Calculated properties

Within GGA-PBE, WTi2ReS8 (P-6m2) (+1.6% biaxial strain in the (0001) plane) (remark: doubtful: the cells may be in different spin or electronic states, so their differences needn't come from the stated change) is found to have a largest spin moment on one atom of 0.000 μB.
CrNa₆As₄ (P6₃mc) was studied in GGA-PBE, where its largest spin moment on one atom equals 0.000 μB.
Within GGA-PBE, Co₄Hf₂Sc₂Ge₇ (I4/mmm) is found to have a largest spin moment on one atom of 0.000 μB.
A 2D sheet of CrCl₃ (chromium(III) chloride) (ε_biax = +3% in plane) was studied in GGA-PBEsol, where its largest spin moment on one atom equals 2.661 μB, its energy relative to the unstrained cell equals 9.989 meV/atom and its mean in-plane stress, positive in tension equals 1.340 N/m.
Within PBE+U, CoTl₂RbO₃ (Pmmn) is found to have a largest spin moment on one atom of 2.840 μB.
R-phase bismuth ferrite (biaxial ε∥ = +2.4%, (0001) plane) was studied in GGA-PBE, where its largest spin moment on one atom equals 3.667 μB. In experiments on unstrained BiFeO3 (rhombohedrally distorted perovskite, R3c), the ordered moment is 4.11 μB (single crystal, for Fe).
BaSrCr2O6 (Fm-3m) (+3% biaxial strain in the (001) plane) was studied in GGA-PBE (remark: doubtful: differences from other cells or methods may come from unequal k-meshes, smearings or other settings), where its largest spin moment on one atom equals 1.412 μB.
Sr₂NiMoO₆ (strontium nickel molybdate) (I4/m) (uniaxial strain ε = +2% along [100]) was studied in r2SCAN+rVV10, where its largest spin moment on one atom equals 1.674 μB. Measurements on Sr2NiMoO6 (I4/m) find an ordered moment of 1.88 μB (for Ni, at 20 K, by neutron diffraction, on a powder).
Within WC, B2 platinum manganese (remark: not the ground state) is found to have a largest spin moment on one atom of 3.849 μB. In the lab, MnPt (tetragonal, P4/mmm) shows an ordered moment of 4.3 μB (for Mn, 290 K).
CrLi₂F₆ (P4₂/mnm) (uniaxial strain ε = +1% along [001]) was studied in vdW-DF-C09, where its largest spin moment on one atom equals 1.837 μB.
Within r²SCAN, FeCa₂Si₂O₇ (P4̄2₁m) is found to have a largest spin moment on one atom of 3.580 μB.
Within GGA-PBE, Ni₄YP₂ (P4₂/mnm) is found to have a largest spin moment on one atom of 0.000 μB.
Within mBJ, ZnMnS₂ (Cm) is found to have a largest spin moment on one atom of 4.247 μB.
Within GGA-PBEsol, MnTiCa₂O₆ (P4/mmm) (remark: not the ground state) is found to have a largest spin moment on one atom of 2.568 μB.
LiFePO₄ (lithium iron phosphate) (I4̄) (↑↓↑↓ spin stacking of (001) planes) was studied in GGA-PBE, where its largest spin moment on one atom equals 3.508 μB and its energy relative to the ferromagnetic start equals -7.08 meV per Fe atom. Experiment gives LiFePO4 (olivine, Pnma) an ordered moment of 3.8 μB (for Fe, neutron diffraction).
Within GGA-PBEsol, NbCrS₂O₁₀ (P4) (uniaxial strain ε = +3% along [100]) is found to have a largest spin moment on one atom of 2.509 μB, an energy relative to the unstrained cell of 6.521 meV/atom and a uniaxial stress, positive in tension of 6.452 GPa.